First-principles data

Within HSE06+D3(BJ), BaSbTe2F (C2/m) is found to have a calculated smallest direct gap of 0.578 eV.
KYbBr3 (Pm-3m, cubic) was studied in ωB97X, where its cell volume per atom equals 36.3 Å³/atom.
TlSb2 (P6/mmm, hexagonal) was studied in PBEsol+SOC (remark: doubtful), where its ⟨v_F⟩ equals 9.660 10⁵ m/s.
NaNbSe2 (P-6m2, hexagonal) (using the NaNbS2 cell parameters) was studied in LAK, where its calculated smallest direct gap equals 1.623 eV.
Within r2SCAN meta-GGA, MoIrAu (P21/m) (on the lattice of MoIrNi) is found to have a density of electronic states g(E) within roughly 0.2 eV on either side of the Fermi level of 0.529 states/eV per atom, a Hill-averaged shear modulus G_H of 176.2 GPa, an aggregate Young's modulus Y (VRH) of 475.8 GPa, a Hill-averaged Poisson ratio of 0.350, a polycrystalline longitudinal sound velocity of 6.170 km/s and a v_t (polycrystal) of 2.964 km/s.
MgBeMn2Te4 (R3m) was studied in r2SCAN meta-GGA (remark: not the ground state), where its average electron effective mass equals 2.48 m0.
SrCaMg4Al4N8 (P1) (+0.75% biaxial strain in the (001) plane) was studied in DFT (PBEsol), where its strain energy per atom equals 1.045 meV/atom and its ⟨σ_∥⟩ (tension positive) equals 1.930 GPa.
Li2TeCl6 (P-31m, trigonal) was studied in HSE06+D3, where its calculated smallest direct gap equals 3.577 eV.
Pd2NiGe4 (R-3m, rhombohedral) was studied in r2SCAN meta-GGA, where its D_calc equals 8.132 g/cm3, its average nearest-neighbor distance equals 2.482 Å, its lattice parameter a equals 3.858 Å, its cell parameter along the c axis equals 26.71 Å and its d_avg (Ge site to first-shell neighbours) equals 2.594 Å.
corundum-type dititanium trioxide (uniaxial [1-100] strain of -1.5%) was studied in DFT (PBEsol), where its density of electronic states g(E) within roughly 0.2 eV on either side of the Fermi level equals 0.574 states/eV per atom, its strain energy per atom equals 1.795 meV/atom and its longitudinal stress in uniaxial tension (+) or compression (−) equals -3.440 GPa.
C12H16CdN2S8 (C2/m, monoclinic) (biaxially strained by -1.6% in the (010) plane) was studied in DSH, where its calculated E_g equals 3.58 eV.
Within r2SCAN meta-GGA, Ag2Se (disilver selenide) (Cmcm, orthorhombic) is found to have a cell volume per atom of 22.9 Å³/atom. In the lab, Ag2Se (P212121) shows a volume of 19.80 Å³/atom (diffraction).
Within r2SCAN meta-GGA, NiMgAs (F-43m) (on the lattice of NiZnAs) is found to have a magnetic moment of 0.00 μB/atom.
Ni3N2 (R-3c, rhombohedral) was studied in DFT (PBEsol), where its density of electronic states g(E) within roughly 0.2 eV on either side of the Fermi level equals 1.108 states/eV per atom.
Within r2SCAN+rVV10, NiNb2O6 (nickel(II) niobate) (P42/mnm, tetragonal) is found to have a formation energy from the elements of -2.57 eV atom⁻¹.
Within r2SCAN meta-GGA, BaSrPt2Si2 (P-6m2, hexagonal) is found to have a formation energy from the elements of -0.93 eV atom⁻¹.